Simulation summary

lithium lutetium fluoride (I4<sub>1</sub>/a)
functional: r2SCAN meta-GGA
remark: without LO-TO splitting
highest zone-center phonon frequency: 488 cm-1

YNb<sub>3</sub>O<sub>6</sub> (yttrium niobium oxide) (R32)
functional: HSE06 hybrid DFT
calculated band gap: 2.08 eV

ordered Ba<sub>0.5</sub>Sr<sub>0.5</sub>F<sub>2</sub> (P4/mmm)
functional: PBEsol, at 300 K with vibrations
volume at 300 K with vibrations by PBEsol: 17.94 Å³ per atom

lithium bromide (P6<sub>3</sub>/mmc), (11-24) surface
functional: r2SCAN meta-GGA
ionization energy: 6.85 eV

RbBiS<sub>2</sub> (rubidium bismuth sulfide) (R-3m)
functional: HSE06 hybrid DFT
calculated band gap: 2.02 eV
measured: band gap = 1.36 eV (300 K, thermal gap)

Pb<sub>2</sub>TiO<sub>3</sub>(TeO<sub>3</sub>) (R3)
functional: HSE06 hybrid DFT
calculated band gap: 3.90 eV

Zr<sub>6</sub>Al<sub>2</sub>N (zirconium aluminum nitride) (Fm-3m), (211) surface
functional: r2SCAN meta-GGA
work function: 3.64 eV

Li2B (Cmcm), (021) surface
functional: r²SCAN+rVV10
surface energy: 0.61 J/m2

perovskite barium zirconium sulfide
functional: r²SCAN+rVV10
formation energy: -2.16 eV/atom

Sc<sub>4</sub>Se<sub>3</sub>S<sub>2</sub> (C2/m)
functional: r²SCAN+rVV10
volume: 21.2 Å³/atom

SrLaNiO<sub>4</sub> (strontium lanthanum nickel oxide) (I4mm), u: 10.0, j: 1.09, double counting: following, bands: r2scan, kelvin: 600
functional: r²SCAN+DMFT at 600 K with U = 10 eV and J = 1.09 eV, paramagnetic, with an assumed rate for phonons
paramagnet's resistivity at 600 K by DMFT: 268 μΩ cm

ordered Cd<sub>0.5</sub>Zn<sub>0.5</sub>S (I-42d), bands: hse06, direction: fastest, kelvin: 300, field: 100, length: 50, mass: 0.124, alpha: 1.15, height: 1.48, deformation: 1.35
functional: ensemble Monte Carlo (on r²SCAN's valleys corrected by HSE06, with an input set by hand)
remark: with an input chosen by hand
mean velocity of electrons over their first 50 nm at 100 kV/cm: 2.84 10⁷ cm/s
electron mobility along the field by Monte Carlo: 780 cm²/(V s)